Computed values

formula	space group	case	experiment	theory	remark	volume [Å³ per atom]
4H-zinc sulfide	P6$_3$mc	(0001) in-plane biaxial strain of +3.6%	unstrained ZnS (4-layer polytype, P63mc): volume 19.81 Å³/atom (diffraction)	PBEsol	-	20.2
SnHfO$_2$S	P4/mmm	-	-	PBEsol	-	17.0
W$_3$MoSe$_8$	P$\bar{6}$m2	(0001) in-plane biaxial strain of -2%	-	PBE+D3(BJ)	-	19.2
In$_2$GaSb$_3$	P3m1	-	-	PET-MAD-S 1.6 (machine-learned potential)	-	33.0
RuCo	Pm$\bar{3}$m	-	-	PBE	-	12.5
Li$_2$MgI$_4$	P$\bar{4}$2m	-	-	PET-OMAD-S (machine-learned potential)	-	35.1
L10 MnPd	P4/mmm	-	volume 14.84 Å³/atom (diffraction)	PBEsol	not the ground state	14.5
TaPtGe	P4/nmm	-	-	MACE-MPA-0 (machine-learned potential)	-	17.2
La2PdO4	Cmce	-	La2PdO4 (I4/mmm): volume 14.82 Å³/atom (diffraction)	PBE	-	15.3
ScInSi$_2$O$_7$	C2	at 12 GPa	-	PBEsol	-	11.0
Mn2RuCoGe2	P-6m2, no. 187	-	-	PBEsol	-	12.5
Mg$_2$Sb$_3$AsO$_{12}$	Cmm2	-	-	PBEsol	-	10.9
AuInF4	Cmmm	-	-	MACE-MPA-0+D3(BJ) (machine-learned potential)	-	17.7
Ta$_3$NbC$_4$	Cmmm	-	-	PBE	-	11.2
Cd$_2$SSe	R$\bar{3}$m	-	-	PET-OMat-S (machine-learned potential)	-	22.3
ZrTi$_3$O$_8$	P$\bar{4}$m2	at 8 GPa	-	GFN1-xTB (tight binding)	-	10.3